Simulation summary

compound	symmetry	method	result	measured
Ca₂Zn₂O₂SeTe	P3m1	r2SCAN	m_e* 0.23 mₑ	-
SnC₂N₂O₂	P1̄	rVV10	average volume per atom 14.9 Å³/atom	-
TaNO	I41md	optB88-vdW	average volume per atom 13.3 Å³/atom	TaNO (P21/c): volume = 10.66 Å³/atom (diffraction)
PtAlPb	F4̄3m	HSE06	C44 21.25 GPa; Poisson's ratio from the Hill-averaged bulk and shear moduli 0.393; polycrystalline P-wave velocity 3.515 km/s; transverse sound velocity v_t of the polycrystalline aggregate 1.474 km/s; Debye temperature from elastic wave velocities 179.9 K	-